First-principles data

HSE06 gives Al3P2As [P3m1] a calculated smallest direct gap of 3.271 eV.

HSE06 predicts that In2PAs [P3m1] (+2.4% biaxial strain in the (0001) plane, other dimensions held) has a calculated smallest direct gap of 0.377 eV.

TASK gives Pb2HfSnO6 [Imm2] (on the lattice of Pb2HfTiO6) a calculated smallest direct gap of 2.958 eV.

GGA-PBEsol predicts that BaCaTe2 [R-3m] has a calculated smallest direct gap of 1.976 eV.

BLYP predicts that Cs2PbZn2Se4 [C2/m] (on the lattice of Cs2PbZn2S4) has a calculated smallest direct gap of 1.531 eV.

HSE06 gives LiBiO2 [C2/c] a calculated smallest direct gap of 2.690 eV.

HISS gives Cu3AgCl4 [I-42m] a calculated smallest direct gap of 2.899 eV, a hole mass (harmonic mean over directions) of 1.117 m_e, a shear modulus (Hill average) of 8.20 GPa, a Young's modulus (Hill average) of 23.13 GPa, an elastic constant C11 of 50.08 GPa and an elastic constant C12 of 40.43 GPa.

LDA gives Na2PbHgCl6 [R3] (+0.75% uniaxial strain along [1-100]) a calculated smallest direct gap of 3.051 eV.

M06-HF predicts that tetradymite (Bi2Te2S) [R-3m] (+2.25% shear strain between [1-100] and [0001]) has a calculated smallest direct gap of 5.207 eV. In experiments on unstrained Bi2Te2S (R-3m), the band gap is 0.22 eV (polycrystal, from the Seebeck coefficient against temperature).

TASK gives ordered In0.5Ga0.5N [R3m] a calculated smallest direct gap of 1.027 eV. As measured, In0.5Ga0.5N (alloy, wurtzite, P63mc) has a band gap of 1.75 eV (film, 295 K, optical absorption).

LDA predicts that ordered Sn0.75Ge0.25Se [Pm] (-1.5% uniaxial strain along [010]) has a calculated smallest direct gap of 0.922 eV.

HLE17 predicts that wurtzite CdS [P6_3mc] (-1% uniaxial strain along [0001]) has a calculated smallest direct gap of 2.249 eV. As measured, unstrained CdS (P63mc) has a band gap of 2.5 eV.

M08-SO predicts that B2NP [I-42d] (at 6 GPa) has a calculated smallest direct gap of 5.856 eV.

TPSSh predicts that In2AlGaP2Sb2 [Cm] (-2.4% biaxial strain in the (010) plane, other dimensions held) has a calculated smallest direct gap of 1.321 eV.

HSE06 predicts that Ba2CN2Br2 [C2/m] (-1.5% biaxial strain in the (001) plane, other dimensions held) has a calculated smallest direct gap of 5.308 eV.

GGA-PBEsol gives Ba4CdTe5 [I4/mmm] a calculated smallest direct gap of 0.935 eV.

HSE06 gives beta-cristobalite SiO2 [I-42d] a calculated smallest direct gap of 7.590 eV. In the lab, SiO2 (P42/mnm) shows an optical gap of 8.75 eV (single crystal, 290 K, optical absorption threshold).

GGA-PBEsol gives Zn6S5Se [R3m] a calculated smallest direct gap of 1.562 eV.

mBJ gives Cd2HgS2Se [Imm2] a calculated smallest direct gap of 1.513 eV.

GGA-PBEsol predicts that palmierite-type Ba3Nb2O8 (-2.4% biaxial strain in the (0001) plane, other dimensions held) has a calculated smallest direct gap of 4.854 eV.

HSE06 gives RbK4CuSb2 [R-3m] a calculated smallest direct gap of 1.577 eV.

r2SCAN+SOC predicts that In3Ga4P4As3 [R3m] has a calculated smallest direct gap of 0.420 eV.

HISS predicts that Al5P2As2Sb [R3m] has a calculated smallest direct gap of 1.896 eV and a hole mass (harmonic mean over directions) of 0.290 m_e.

r²SCAN gives Ag2Al2STeSe2 [C2] (+1% biaxial strain in the (001) plane, other dimensions held) a calculated smallest direct gap of 1.763 eV.

evGW@r2SCAN predicts that cubic BaF2 [Fm-3m] (-1.6% biaxial strain in the (110) plane) has a calculated smallest direct gap of 11.13 eV. In experiments on unstrained BaF2 (fluorite, Fm-3m), the smallest direct gap is 11.0 eV (single crystal, Γ15-Γ1 interband transition, above exciton peak, reflection spectra).

HSE06 gives ZnO [P6_3mc] (+0.5% biaxial strain in the (11-20) plane) a calculated smallest direct gap of 2.377 eV, an energy relative to the unstrained cell of 0.385 meV/atom and a mean in-plane stress, positive in tension of 1.033 GPa. As measured, unstrained ZnO (wurtzite, P63mc) has a band gap of 3.4 eV (300 K).

HSE06 gives Ba2SiS4 [P21/m] a calculated smallest direct gap of 4.122 eV.

PBE0 predicts that BiTlF6 [R-3] (-1.2% biaxial strain in the (10-10) plane) has a calculated smallest direct gap of 5.131 eV.

HSE12 gives MgSnPAs [I212121] (on the lattice of CdSnPAs) a calculated smallest direct gap of 1.809 eV.

DD-RSH-CAM gives Ga5AlP6 [P3m1] a calculated smallest direct gap of 2.690 eV.

r²SCAN predicts that Sc2Se2Te [Immm] (at 4 GPa) has a calculated smallest direct gap of 1.421 eV.

B3PW91 gives AgInC4N4 [P-43m] (at 3 GPa) a calculated smallest direct gap of 5.996 eV.